Simulation summary

With revTPSS, we obtain for Mn₂P (P6̄2m, no. 189) (moments aligned ferromagnetically) a total magnetic moment per atom of 1.16 μB/atom. Calculations on TaCo2 (Fd-3m) (+0.5% biaxial strain in the (111) plane) with PBEsol yield a total magnetic moment per atom of 0.22 μB/atom. Calculations on Ni₃MnF₈ (P2/m, no. 10) with PBEsol yield a total magnetic moment per atom of 0.25 μB/atom. With HSE06, we obtain for NbTiO₄ (I4̄m2, no. 119) a total magnetic moment per atom of 0.15 μB/atom. Calculations on rutile FeF2 (P42/mnm) (+1% biaxial strain in the (001) plane) with PBEsol yield a total magnetic moment per atom of 0.00 μB/atom. Experimentally, FeF2 (amorphous) has a saturation moment per atom of 1.3 μB (film, approximate; saturated at high field, below 21 K, magnetization). Calculations on Fe2PtNi (Pmm2) with LDA yield a total magnetic moment per atom of 1.49 μB/atom. With PBE, we obtain for layered double perovskite Co₂LaBaO₆ ([001]–[110] shear strain: +1.5%) (remark: doubtful) a total magnetic moment per atom of 0.44 μB/atom. Measurements on unstrained Ba0.5La0.5CoO3 (P4/mmm) find a saturation moment per atom of 0.3 μB (5 K, SQUID magnetometry). With LDA, we obtain for CrCoAs (P4/nmm) (+1.5% biaxial strain in the (001) plane) a total magnetic moment per atom of 0.64 μB/atom. With LDA, we obtain for YVAs2 (P4/mmm) a total magnetic moment per atom of 0.00 μB/atom. Calculations on Rh₉Y₂Eu₂Ge₅ (R3̄m, no. 166) with PBE+U yield a total magnetic moment per atom of 0.77 μB/atom. Calculations on NiMn (P4/mmm) with r2SCAN yield a total magnetic moment per atom of 0.00 μB/atom. Calculations on V3Pt (Pm-3n) (on the lattice of Ti3Pt) with r2SCAN yield a total magnetic moment per atom of 0.00 μB/atom.